DFT results

formula  space group  system  method  result  lab value
triclinic C6H12Li2O12S2  P-1, #2  -  r2SCAN+rVV10  average volume per atom 9 Å3/atom  volume = 9.38 Å³/atom (295 K, diffraction)
tetragonal ordered CdTe0.5Se0.5  P-4m2, #115  Se 3d5/2 core level  HSE06  core-level-to-VBM binding energy difference 52.52 eV  -